Simulation summary

Task: estimate the GW (G0W0@PBE) result for ordered In0.5Sc0.5N (P-4m2) ((001) biaxial strain, ε = -0.5%).
Answer: calculated electronic band gap 2.06 eV

Task: estimate the HSE06@PBE result for ordered Ge0.5Si0.5O2 (C2) (+2.4% axial strain in the [100] direction).
Answer: calculated electronic band gap 5.53 eV

Task: estimate the GW (G0W0@PBE) result for ordered GaTe0.25Se0.75 (P3m1) (under biaxial strain of +1% in the (0001) plane, other dimensions fixed).
Answer: calculated electronic band gap 0.95 eV

Experimentally, ScBa2TaO6 (Fm-3m) has a band gap of 4.66 eV (powder, diffuse reflectance).
Q: What does r2SCAN meta-GGA give for cubic double perovskite ScBa2TaO6 (P4/mmm-type order, 100% pairs of dissimilar atoms)?
A: The calculated electronic band gap is 3.61 eV.

Q: What does r2SCAN meta-GGA give for NbCoSi2 (Pmmm) (on the lattice of HfCoSi2)?
A: The calculated electronic band gap is 0.00 eV.

Task: estimate the r2SCAN meta-GGA result for W3Ge2Si4 (C2/m) ([001]–[010] shear strain: +3%).
Answer: calculated electronic band gap 0.00 eV

Q: What does DFT (PBEsol) give for TaNbCN (Cm) (-2.4% uniaxial strain along [010])?
A: The calculated electronic band gap is 0.00 eV.

Q: What does PBEsol+SOC give for Cd2SbI (P-6m2) (at p = 0.5 GPa)?
A: The calculated electronic band gap is 0.00 eV.

Q: What does DFT-LDA give for InBP2 (R3m) (under biaxial strain of +2% in the (0001) plane, other dimensions fixed)?
A: The calculated electronic band gap is 0.00 eV.

Task: estimate the r2SCAN meta-GGA result for YPdGe (F-43m).
Answer: calculated electronic band gap 0.00 eV

Q: What does PBE0 give for tetragonal lead titanate (P4mm) (-2.25% axial strain in the [001] direction)?
A: The calculated electronic band gap is 3.89 eV.

Q: What does r2SCAN+D3(BJ)-ATM give for HfZrTi2O8 (Pmm2) ([001]–[010] shear strain: +4.5%)?
A: The calculated electronic band gap is 2.46 eV.

Task: estimate the r2SCAN+rVV10 result for ordered Ge0.125Si0.875C (P3m1) (-1% axial strain in the [0001] direction).
Answer: calculated electronic band gap 2.35 eV

Measurements on YTaO4 (C2/c) find a band gap of 5.0 eV (transmittance).
Task: estimate the RPBE result for M-yttrium tantalate.
Answer: calculated electronic band gap 4.13 eV

Q: What does PBE0@PBE give for BaTeO4 (F-43m)?
A: The calculated electronic band gap is 4.54 eV.

Q: What does DFT (PBEsol) give for CsAlSiO4 (Pna21) (+2.4% shear strain between [010] and [001])?
A: The calculated electronic band gap is 4.63 eV.

Q: What does r2SCAN meta-GGA give for Ge2CdZnO4 (Cm)?
A: The calculated electronic band gap is 1.25 eV.

Task: estimate the LAK result for ZrW2MoN4 (P3m1) (+1% uniaxial strain along [11-20]).
Answer: calculated electronic band gap 0.00 eV

Task: estimate the PBEsol+D3(BJ) result for CaSnO2 (P4mm) (on the lattice of PbSnO2).
Answer: calculated electronic band gap 1.50 eV

Q: What does DFT (PBEsol) give for Sr2TiPbO6 (Amm2) (at p = 12 GPa)?
A: The calculated electronic band gap is 1.20 eV.

Experimentally, Bi2Sn2O7 (phase not stated) at ambient pressure has an optical gap of 2.75 eV (Tauc plot, hydrothermal powder, UV-vis diffuse reflectance).
Q: What does HSE06@PBE give for pyrochlore Bi2Sn2O7 (Fd-3m) (at 1.5 GPa)?
A: The calculated electronic band gap is 3.84 eV.

Q: What does DFT (PBEsol) give for FeB-type YNi (Pnma) (at 5 GPa)?
A: The calculated electronic band gap is 0.00 eV.

Q: What does DFT (PBE) give for ordered Hf0.75Zr0.25S2 (Pmm2)?
A: The calculated electronic band gap is 0.75 eV.

Q: What does rev-vdW-DF2 give for Zn6SnSe7 (I4/mmm)?
A: The calculated electronic band gap is 0.00 eV.

Q: What does DFT (PBEsol) give for KScTi2O6 (P4/mmm)?
A: The calculated electronic band gap is 1.81 eV.

Q: What does DFT (PBE) give for RhCo (R-3m) (+1% uniaxial strain along [11-20])?
A: The calculated electronic band gap is 0.00 eV.

Task: estimate the r2SCAN+rVV10 result for In2AlAs2Sb (Imm2).
Answer: calculated electronic band gap 0.38 eV

Task: estimate the PBE0@PBE result for strontium zirconate (SrZrO3) (Cmcm) ((001) biaxial strain, ε = -2.25%).
Answer: calculated electronic band gap 6.05 eV

Task: estimate the HSE06@PBE result for NaLiNb2O6 (R3) ([0001]–[1-100] shear strain: +2.25%).
Answer: calculated electronic band gap 5.05 eV

Q: What does PW91 give for MnFeCo3Pd3 (Pmmm)?
A: The calculated electronic band gap is 0.00 eV.

When Hf0.5Ti0.5O2 (orthorhombic, Pbcn) is measured, the optical gap is 3.42 eV (film, as deposited, indirect allowed transition, XPS Hf:Ti 0.48:0.52, optical absorption).
Task: estimate the HSE06 hybrid DFT result for ordered Hf0.5Ti0.5O2 (P-4m2).
Answer: calculated electronic band gap 3.85 eV

Q: What does r2SCANh give for CdMgSSe (Pmm2)?
A: The calculated electronic band gap is 2.73 eV.